Ge1 Li3 (space group Fm-3m) was studied in WC, where its atomic volume equals 15.1 Å³ per atom.

Within CHGNet 0.3.0 (machine-learned potential), Co1 Cu1 Fe1 Ni1 (space group Pmm2) (+1.5% biaxial strain parallel to (001)) is found to have an atomic volume of 11.4 Å³ per atom.

Within r2SCAN meta-GGA, WPt5 (space group P4/mmm) (at 10 GPa) is found to have an atomic volume of 14.9 Å³ per atom.

Within PET-OMAD-S+D3(BJ) (machine-learned potential), C2N4O4S3 (space group C2/c) (at 1.5 GPa) is found to have an atomic volume of 13.2 Å³ per atom. When C2N4O4S3 (C2/c) at ambient pressure is measured, the volume is 15.61 Å³/atom (293 K, diffraction).